Q: What does mBEEF give for TiSe5 (Cmcm) (-1.2% biaxial strain in the (010) plane) (remark: doubtful)?
A: The optical extinction coefficient at a wavelength of 589 nm is 2.679.

Q: What does PET-OMAD-S (machine-learned potential) give for Au2SiSe3 (Cmc21)?
A: The cell volume per atom is 25 A^3/atom.

Task: estimate the MACE-MPA-0 (machine-learned potential) result for AgGaSe2O8 (C2/m).
Answer: lowest q = 0 optical phonon frequency ν_opt (minus sign if imaginary) 29.44 1/cm

Q: What does PET-OMat-S (machine-learned potential) give for NiTlS (C2/m)?
A: The shear modulus (VRH average) is 5.79 GPa, the E_Hill is 15.81 GPa, the Hill-averaged Poisson ratio is 0.364, the speed of sound (longitudinal, polycrystalline) is 1.912 km/s, the isotropic aggregate VS is 0.883 km/s and the Debye temperature from elastic wave velocities is 105.7 K.

Q: What does PBEsol give for NiTa2Br12 (P-1) (remark: doubtful)?
A: The harmonic average of the effective mass of holes over crystal directions is 2.472 m0.

Task: estimate the LAK result for Sr3AsClBr2 (P4/mmm) (-0.5% biaxial strain in the (001) plane).
Answer: harmonic average of the effective mass of holes over crystal directions 0.450 m0, strain energy 0.672 meV/atom and avg. in-plane stress (+ = tension) -0.484 GPa

Task: estimate the LDA result for Ba2In2O5 (P21/c).
Answer: electron effective mass 0.39 m0

Q: What does LDA give for C4H6N4O3Se2 (P-1) (at 2 GPa)?
A: The computed energy band gap is 3.0 eV.

Q: What does PBEsol give for MoO2 (Pbcn)?
A: The cell volume per atom is 11 A^3/atom.
As measured, MoO2 (P21/c) has a volume of 10.96 Å³/atom (diffraction).

Q: What does rev-vdW-DF2 give for ordered InAl0.5Ga0.5Se3 (R3m) (+0.75% uniaxial strain along [11-20])?
A: The harmonic average of the effective mass of holes over crystal directions is 0.680 m0, the strain energy is 0.303 meV/atom and the applied uniaxial stress (σ > 0 for tension) is 0.522 GPa.

Task: estimate the PET-OMat-S (machine-learned potential) result for MoCo4Ga3 (I4/mmm).
Answer: shear modulus (VRH average) 73.64 GPa, E_Hill 193.1 GPa, c11 289.4 GPa, c12 93.84 GPa, c13 133.5 GPa and c33 233.3 GPa

Q: What does PET-OMat-S (machine-learned potential) give for ScTiNi2 (P4/mmm)?
A: The B0 is 122 GPa.

Q: What does r²SCAN give for SrPdAl3 (I4mm)?
A: The B0 is 74 GPa.

Task: estimate the HSE06 result for KNbO3 (Pm-3m) (-0.5% uniaxial strain along [001]).
Answer: cell volume per atom 13 A^3/atom
When unstrained KNbO3 (P4mm) is measured, the volume is 12.98 Å³/atom (diffraction).

Q: What does PBEsol give for Ti3Co4Al (P4/mmm)?
A: The enthalpy of formation is -0.5 eV/atom.

Q: What does r²SCAN give for ordered PbMg0.5Zn0.5S2 (Pmmm)?
A: The density is 5.870 g/cc, the average nearest-neighbor distance is 2.808 Å, the a-axis length is 3.989 Å, the b-axis lattice constant is 5.620 Å, the lattice parameter c is 7.978 Å and the average S-site bond length (6 nearest neighbors) is 2.817 Å.

Task: estimate the PBEsol result for V2Pt3Zn (P4/mmm) (+0.8% biaxial strain in the (110) plane).
Answer: density of states within about 0.2 eV of the Fermi energy 0.586 states/eV per atom, strain energy 1.391 meV/atom and avg. in-plane stress (+ = tension) 2.520 GPa

Q: What does rVV10 give for SbSe2 (C2/m)?
A: The harmonic average of the effective mass of holes over crystal directions is 0.205 m0.

Q: What does PBEsol give for FePd2Ag (P4/mmm)?
A: The cell volume per atom is 14 A^3/atom.

Q: What does PBEsol give for Ga2STe2 (Imm2) (+0.75% biaxial strain in the (100) plane)?
A: The harmonic average of the effective mass of holes over crystal directions is 0.352 m0, the strain energy is 0.526 meV/atom and the avg. in-plane stress (+ = tension) is 0.528 GPa.

Q: What does MACE-MPA-0+D3(BJ) (machine-learned potential) give for K3ClBr2 (P-3m1)?
A: The B0 is 17 GPa.

Q: What does LDA give for GaScIn2N4 (I-4m2)?
A: The density of states within about 0.2 eV of the Fermi energy is 0.045 states/eV per atom.

Task: estimate the r²SCAN result for rock-salt NpS.
Answer: density of states within about 0.2 eV of the Fermi energy 1.827 states/eV per atom, mean carrier speed at the Fermi energy 1.646 10⁵ m/s, near-EF spin polarization 71.45 % and maximum spin magnetic moment on a single atom 3.636 μ_B
As measured, NpS (Fm-3m) has an ordered moment of 0.9 μB (for Np).

Task: estimate the PET-OMat-S (machine-learned potential) result for Pb3Sn2SeTe4 (Cm).
Answer: cell volume per atom 33 A^3/atom

Task: estimate the PET-MAD-S 1.6 (machine-learned potential) result for HfTi2Zn2Al2 (C2/m) (+2.25% biaxial strain in the (001) plane, other dimensions held).
Answer: strain energy 12.01 meV/atom and avg. in-plane stress (+ = tension) 5.056 GPa

Task: estimate the rVV10 result for Fe2MnPt (Fm-3m).
Answer: enthalpy of formation 0.1 eV/atom

Task: estimate the PBEsol result for ScB4N5 (Imm2) (remark: without LO-TO splitting).
Answer: highest optical phonon frequency at Γ 1129 1/cm

Task: estimate the r²SCAN result for NbWAu8 (P4/m).
Answer: computed energy band gap 0.0 eV

Q: What does r²SCAN give for Al6N3PAs2 (P3m1)?
A: The density of states within about 0.4 eV of the Fermi energy is 0.056 states/eV per atom.

Task: estimate the PBEsol result for V8W (I4/mmm) (remark: without LO-TO splitting).
Answer: highest optical phonon frequency at Γ 266 1/cm

Task: estimate the MACE-MPA-0 (machine-learned potential) result for ordered Mg0.125Cd0.5Zn0.375S (P3m1) (-1.6% uniaxial strain along [0001]).
Answer: strain energy 1.554 meV/atom and applied uniaxial stress (σ > 0 for tension) -1.304 GPa

Q: What does BEEF-vdW give for CaRuAs (P4/nmm) (on the lattice of BaRuAs)?
A: The density of states within about 0.2 eV of the Fermi energy is 0.655 states/eV per atom.